LiGaS2 in I-42d by DFT-r2SCAN → ΔE_f -1.19 eV per atom
Cs3Mo2Br9 in P-3m1 by r2SCAN+U → ΔE_f -1.41 eV per atom
La2RhIn8 in P4/mmm, spin-restricted by DFT-r2SCAN → ΔE_f -0.59 eV per atom
Li2CaTiO4 in Pc by r2SCAN+U → ΔE_f -2.92 eV per atom
ErCr2B6 in Immm by DFT-PBE → ΔE_f -0.57 eV per atom
Cs2InGaF6 in Fm-3m by r2SCAN+rVV10 → ΔE_f -2.84 eV per atom
Ba5Tl2Bi in I4/mcm by r2SCAN+rVV10 → ΔE_f -0.68 eV per atom
tetragonal perovskite PbVO3 by r2SCAN+U+rVV10 → ΔE_f -2.06 eV per atom
Cr3Ga in Pm-3n by DFT-r2SCAN → ΔE_f -0.01 eV per atom; vs experiment: formation enthalpy -47.2 kJ/mol, or -0.1223 eV/atom (powder, 298 K, direct synthesis calorimetry)
Be3BrF5 in C2 by DFT-r2SCAN → ΔE_f -3.09 eV per atom
BaSr2F6 in P-3m1 by DFT-r2SCAN → ΔE_f -4.21 eV per atom
K2CuNiCl6 in P21/c by r2SCAN+rVV10 → ΔE_f -1.49 eV per atom
Sr2Co2O5 in Cc by r2SCAN+U → ΔE_f -2.11 eV per atom
HfTaCo2 in Fm-3m by DFT-PBEsol → ΔE_f -0.23 eV per atom
RbCuSe in Cmcm by DFT-r2SCAN → ΔE_f -0.77 eV per atom
Cs5Zr2Br2F11 in C2/m by DFT-r2SCAN → ΔE_f -3.37 eV per atom
Rb2Nb3Tc3Te6 in Pm by DFT-r2SCAN → ΔE_f -0.72 eV per atom
Ag3SbS3 in R3 by DFT-r2SCAN → ΔE_f -0.17 eV per atom; vs experiment: Ag3SbS3 (R3c): formation enthalpy -141 kJ/mol (powder, 298 K, EMF with solid electrolyte)
Fe3Se4 in C2/m by DFT-r2SCAN → ΔE_f -0.33 eV per atom; vs experiment: formation enthalpy -50.7 kcal/mol (298 K)
LiScS2 in P4/mmm by DFT-r2SCAN → ΔE_f -1.91 eV per atom
CrTiN2 in R-3m by DFT-r2SCAN → ΔE_f -1.37 eV per atom
Na2CdO2 in P212121 by DFT-r2SCAN → ΔE_f -1.33 eV per atom
Cs2BaTe2 in P-3m1 by DFT-r2SCAN → ΔE_f -1.49 eV per atom
Ba2Au2BiSb in P-6m2 by DFT-r2SCAN → ΔE_f -1.00 eV per atom
Tl3Al2F9 in P-3m1 by DFT-r2SCAN → ΔE_f -2.98 eV per atom
Sn3Br2Cl4 in Amm2 by optB86b-vdW → ΔE_f -1.06 eV per atom
K5Ag3F12 in P-1 by DFT-r2SCAN → ΔE_f -2.19 eV per atom
Tm(OH)3 in Pc by optB86b-vdW → ΔE_f -2.04 eV per atom
MgB2C2 in Pnnm by DFT-r2SCAN → ΔE_f -0.22 eV per atom
La3Y2Sb3As in P63/mcm by DFT-r2SCAN → ΔE_f -1.33 eV per atom
BaFe3O6 in Cmcm by r2SCAN+rVV10 → ΔE_f -1.89 eV per atom
NbTe2IBr5 in P-1 by r2SCAN+rVV10 → ΔE_f -0.65 eV per atom